| Compound | Space group | Case | Theory | Result | experiment |
|---|---|---|---|---|---|
| CaMgScF7 | Imma | - | r2SCAN meta-GGA | density 2.85 g/cm^3; atomization energy per atom 5.44 eV per atom | - |
| Li7TaO6 | R3 | - | HSE06 hybrid DFT | theoretical direct gap E_g^dir 6.36 eV | - |
| ilmenite-type CoMnO3 | - | start: HSE06 | spin-polarised G0W0@HSE06 | E(lowest unoccupied d) − E_CBM (G₀W₀/HSE06) 0.00 eV | - |
| RbCuZrS3 | P21/m | - | r²SCAN+rVV10 | ΔH_f -1.5 eV per atom | - |
| RbLiP2O6 | C2 | - | HSE06 hybrid DFT | theoretical VBM–CBM gap 7.3 eV | - |
| LiNbO3 | R-3 | - | HSE06 hybrid DFT | V/N 12 Å³/atom | volume = 11.26 Å³/atom (diffraction) |
| SrAlF5 | Cmcm | - | r2SCAN meta-GGA | ΔH_f -4.0 eV per atom | - |
| LaLuS3 | Cmcm | - | DD-RSH-CAM with spin-orbit coupling | theoretical DD-RSH-CAM E_g(min. direct) − E_g(fundamental) 0.50 eV | - |